Computed values

compound & symmetry & system & measured & method & remark & result \\
\hline
AgAlO$_{2}$ & P6$_{3}$/mmc & +3.6% shear strain between [11-20] and [1-100] & - & HSE & - & average nearest-neighbour interatomic distance 1.948 Å; minimum first-shell distance around Al 1.897 Å; first-shell Al bond distance (max.) 1.947 Å \\
TiPt2CoGe2 & P-6m2 & at 3 GPa & - & GGA-PBEsol & - & average volume per atom 14 Å3/atom \\
In$_{3}$Ga$_{4}$AlAs$_{8}$ & Pm & +2% biaxial strain in the (010) plane & - & HSE & - & calculated direct band gap 0.413 eV \\
TaNbMn & Imma & spins ferromagnetic & - & GGA-PBEsol & - & N(E) within ~0.4 eV of E$_{F}$ 0.977 states/eV per atom; spin polarization P close to the Fermi level 13.67 %; largest single-site spin moment (m$_{max}$) 0.836 Bohr magnetons \\
PbZrO$_{3}$ & P2$_{1}$/m & -1.2% uniaxial strain along [010] & - & GGA-PBEsol & doubtful & conduction-band effective mass 0.55 m₀ \\
Li$_{4}$Au$_{3}$Sb & I4/mmm & - & - & GGA-PBEsol & - & enthalpy of formation -0.5 eV/atom \\
Ge5Se3Te2 & C2/m & at 1.5 GPa & - & r²SCAN & - & average volume per atom 23 Å3/atom \\
Ba3W2O9 & R-3m & - & - & SOGGA11-X & - & calculated energy band gap 6.3 eV \\
BaNiPb$_{2}$ & Cmcm & +0.5% uniaxial strain along [100] & - & r²SCAN & - & lattice constant a 4.980 Å; lattice parameter b 18.87 Å; lattice parameter c 4.835 Å; crystallographic density D$_{x}$ 8.924 g/cc; average nearest-neighbour interatomic distance 2.869 Å; minimum first-shell distance around Ba 3.624 Å \\
C$_{16}$H$_{22}$O$_{8}$ & P$\bar{1}$ & - & - & GAM & doubtful & orientationally averaged effective hole mass (harmonic average) 2.993 m₀ \\
CaTiCl$_{6}$ & R$\bar{3}$ & - & - & r²SCAN & - & enthalpy of formation -2.1 eV/atom \\
Ti$_{3}$Mo$_{5}$ & P4/mmm & -2.4% biaxial strain in the (110) plane & - & r²SCAN & - & N(E) within ~0.2 eV of E$_{F}$ 1.011 states/eV per atom; strain energy per atom 13.70 meV/atom; ⟨σ$_{∥}$⟩ (tension positive) -6.093 GPa \\
ScCr2AlO6 & R3 & - & - & PBEsol+DMFT & - & long-time d-shell moment in the paramagnet (maximum over sites) 2.915 Bohr magnetons; largest instantaneous d-electron local moment 3.060 Bohr magnetons \\
AgPbSeF & P4/nmm & - & - & r²SCAN & - & orientationally averaged effective hole mass (harmonic average) 0.628 m₀ \\
C8H8I4 & P21/c & +2% uniaxial strain along [010] & - & HSE06+D3(BJ) & - & calculated energy band gap 3.5 eV \\
CS$_{2}$ & Cmce & at 2 GPa & - & r2SCAN+D3(BJ) & doubtful & conduction-band effective mass 1.08 m₀ \\
TiAlO3 & R-3, No. 148 & under biaxial strain of +0.5% in the (0001) plane & - & PBEsol+DMFT & - & long-time d-shell moment in the paramagnet (maximum over sites) 0.645 Bohr magnetons; largest instantaneous d-electron local moment 1.360 Bohr magnetons; quasiparticle mass enhancement factor m*/m$_{b}$ 2.251 \\
Ba$_{2}$ZrO$_{4}$ & I4/mmm & on the lattice of Ba2AlO4 & - & r²SCAN & - & second-order elastic constant C$_{33}$ 334.3 GPa; second-order elastic constant C$_{44}$ 26.25 GPa; VRH Poisson's ratio 0.364 \\
Ag$_{2}$CuAl & P4/mmm & - & - & r²SCAN & - & lowest optical phonon frequency at Γ (imaginary shown as negative) 84.44 cm⁻¹ \\
inverse perovskite Sr$_{3}$GeO & Pnma & -0.75% biaxial strain in the (001) plane & Sr3GeO (Pnma): a = 7.15, b = 10.1, c = 7.13 Å (X-ray diffraction, on the paper's own axes) & r²SCAN & - & lattice constant a 7.112 Å; lattice parameter b 10.05 Å; lattice parameter c 7.175 Å; crystallographic density D$_{x}$ 4.553 g/cc; average nearest-neighbour interatomic distance 2.679 Å; minimum first-shell distance around O 2.550 Å \\
AgCuBi & I4/mmm & on the lattice of AgCuSn & - & HSE & - & calculated energy band gap 0.0 eV \\
LiLa$_{2}$RuO$_{6}$ & C2/m & -3.6% biaxial strain in the (001) plane, other dimensions held & - & SevenNet-l3i5 (machine-learned potential) & - & strain energy per atom 24.97 meV/atom; ⟨σ$_{∥}$⟩ (tension positive) -9.669 GPa \\
Cs$_{3}$InF$_{6}$ & Fm$\bar{3}$m & - & - & r²SCAN & - & calculated energy band gap 6.0 eV \\
TiTaRu$_{2}$Ga$_{4}$ & P4mm & - & - & PET-OMat-S (machine-learned potential) & - & lowest optical phonon frequency at Γ (imaginary shown as negative) 51.98 cm⁻¹ \\